First-principles data

At the r²SCAN level, SrCuPuS3 (Cmcm) shows an electrons per atom (filled shells, Cu 3d) of 9.7, a band centre from the valence band top (filled shells, Cu 3d) of -2.73 eV, an electrons per atom (filled shells, Pu 6d) of 2.2, an electrons per atom (filled shells, Pu 5f) of 5.4, a band centre from the valence band top (filled shells, Pu 5f) of -0.88 eV and an electrons per atom (filled shells, S 3p) of 4.9.
According to r2SCAN+U, BiFeO(AsO4) (P-1) has a field gradient Vzz (As) of -3.50 ×10²¹ V/m², a field gradient's asymmetry (As) of 0.77, a quadrupole coupling size (As) of 26.3 MHz and a highest NQR line (As) of 14.4 MHz.
At the r2SCAN shifted to the HSE06 gap level, BaPdO3 (P63cm) shows a refractive index at long wavelengths of 2.31, an electronic permittivity of 5.33, a refractive index at 589 nm of 2.42, a birefringence at long wavelengths of 0.310, a birefringence at 589 nm of 0.353 and a Abbe number of 15.
At the r²SCAN level, TaNbBeB (Amm2) shows a reflectance (450 nm) of 45 %, a reflectance (550 nm) of 49 %, a reflectance (633 nm) of 51 % and a reflectance (650 nm) of 50 %.
At the r²SCAN level, Nb2Ni3Ga (P63/mmc) shows a nearest neighbours (Ni–Ni) of 2.38 Å, a nearest neighbours (Ni–Ga) of 2.42 Å and a nearest neighbours (Nb–Ni) of 2.80 Å.
According to r²SCAN, Hf3Ru2Au (P4/mmm) has an absorption of a small sphere in water (400 to 700 nm) of 15 μm²/μm³ and an absorption of a small sphere in water (700 to 1350 nm) of 5.2 μm²/μm³.
According to r2SCAN+SOC, Ni3Cu (I4/mmm) has an orbital moments (spins along c, Cu) of 0.003 μB and an orbital moments (spins along a, Cu) of 0.003 μB.
According to r2SCAN+U, CsPuSnCl6 (P312) has an other spins edge below the valence band top of 0.53 eV and an other spins edge above the conduction band bottom of 1.64 eV.
At the r²SCAN level, V4GeC2 (R-3m) shows a net moment of 0.25 μB per atom.
According to r²SCAN, Sr2AuZn4Al3 (P-4m2) has a volume of 20.8 Å³ per atom.
At the r2SCAN+rVV10 level, CsRb2Bi (Fm-3m) shows a mean electron mass of 0.14 electron masses.
At the r2SCAN+rVV10 level, Hf2TaSe6 (C2/m) shows a unscreened plasma energy of free electrons of 2.72 eV, a least unscreened plasma energy over polarisations of 0.99 eV, a lowest plasmon of 0.95 eV, a width of clear window above plasmon of 0.12 eV, a sunlight absorbed by an opaque piece of 64 % and a daylight through a 10 nm film of 40 %.
According to r²SCAN, Co3S8 (R-3) has a net moment of 0.09 μB per atom.
At the r²SCAN level, Y4C (P-3m1) shows a colour CIELAB (L*) of 72, a colour CIELAB (a*) of 0.00, a colour CIELAB (b*) of 4 and a colour CIELAB (C*) of 4.
According to r²SCAN, BiScO3 (Pcca) has a field gradient Vzz (Bi) of -43.7 ×10²¹ V/m², a field gradient's asymmetry (Bi) of 0.26, a quadrupole coupling size (Bi) of 446 MHz, a highest NQR line (Bi) of 73.9 MHz, a field gradient Vzz (Sc) of -2.76 ×10²¹ V/m² and a field gradient's asymmetry (Sc) of 0.12.
According to r²SCAN, CaZr2Ir3 (P4/mmm) has a states at Fermi level with spin-orbit coupling of 0.55 per eV per atom and a cohesive energy with spin-orbit coupling of 6.17 eV/atom.
At the r²SCAN level, La2Ni4P3 (I-4m2) shows a permittivity at 633 nm (ε1) of 3.5 and a permittivity at 633 nm (ε2) of 18.
According to r2SCAN+rVV10, CuC3N3H4Cl (P-1) has a hole density of states mass of 11 m_e, an effective density of valence states at 300 K of 8.6e+20 per cm³ and a distance to the next valence band of 0.01 eV.
At the r²SCAN level, SrRuZn2Ga (P4/mmm) shows an absorption of a small sphere in water (400 to 700 nm) of 13 μm²/μm³ and an absorption of a small sphere in water (700 to 1350 nm) of 15 μm²/μm³.
At the HSE06 level, FrNaS (P4/nmm) shows a computed least direct gap of 3.14 eV, a computed band gap with spin-orbit coupling of 2.95 eV and a computed least direct gap with spin-orbit coupling of 3.06 eV.
At the r²SCAN level, LaCuS2 (P21/c) shows an electron density of states mass of 0.74 m_e, an effective density of conduction states at 300 K of 1.6e+19 per cm³, a distance to the next conduction band of 0.56 eV, a hole mass of 0.65 m_e, a hole density of states mass of 0.84 m_e and an effective density of valence states at 300 K of 1.9e+19 per cm³.
At the r2SCAN+rVV10 level, InSn2Se4 (I-42d) shows a states at the Fermi level of 0.25 per eV per atom.
At the r²SCAN level, LiSr2ScB4O10 (P21/c) shows a volume of 11.1 Å³ per atom. In the lab, LiSr2ScB4O10 (P21/c) shows a volume of 11.08 Å³/atom (diffraction).
At the r²SCAN level, MgCo4Sn6 (I-42m) shows a plasma frequency of 2.79 eV, a rms Fermi velocity of 3.57 ×10⁵ m/s, a resistivity times mean free path of 25.0 ×10⁻¹⁶ Ω m², a lowest plasma frequency of 2.24 eV, a highest plasma frequency of 3.03 eV and a resistivity times mean free path along best axis of 21.8 ×10⁻¹⁶ Ω m².
At the r2SCAN+rVV10 level, C9H17Cl4N3O5Pt (P-1) shows a nearest neighbours (N–Pt) of 2.02 Å, a nearest neighbours (H–Cl) of 2.17 Å and a nearest neighbours (Pt–Cl) of 2.32 Å.
According to r²SCAN, Zr8Pd3Cu (P4/mmm) has a width of hyperbolic range of 0.00 eV and a mean interband ε2 from 800 to 2500 nm of 40.
According to r²SCAN, Y2Ir2Ga (C2/c) has a bulk modulus of 122 GPa.
According to r2SCAN+rVV10, Y8CAs3Te4 (R-3m) has an interband ε2 (0.5 eV) of 7.3, an interband ε2 (0.75 eV) of 3.3, an interband ε2 (1 eV) of 3.4, an interband ε2 (1.25 eV) of 2.6, an interband ε2 (1.5 eV) of 3.2 and an interband ε2 (2 eV) of 5.9.
At the r²SCAN level, Pt6CuSn (P4/mmm) shows a shear modulus of 59.4 GPa, a Young's modulus of 164 GPa, a Poisson ratio of 0.38, a density of 18.3 g/cm³, a hydrostatic bulk modulus of 232 GPa and a universal anisotropy index of 0.46.
At the r2SCAN+rVV10 level, CsCuPS3 (P21/c) shows a mean Bader basin volume (Cs) of 36.3 Å³, a mean Bader basin volume (Cu) of 14.6 Å³, a mean Bader basin volume (P) of 10.9 Å³ and a mean Bader basin volume (S) of 29.5 Å³.
According to r2SCAN+rVV10, Bi4In2S9 (P-3c1) has an electrons per atom (filled shells, Bi 6s) of 2.0, a band centre from the valence band top (filled shells, Bi 6s) of -10.22 eV, an electrons per atom (filled shells, Bi 6p) of 2.1, an electrons per atom (filled shells, In 5s) of 0.9, a band centre from the valence band top (filled shells, In 5s) of -6.69 eV and an electrons per atom (filled shells, In 5p) of 1.6.
At the r2SCAN+rVV10 level, C7H14N4O5S (P1) shows a field gradient Vzz (S) of 21.8 ×10²¹ V/m², a field gradient's asymmetry (S) of 0.51, a quadrupole coupling size (S) of 36.6 MHz and a highest NQR line (S) of 19.1 MHz.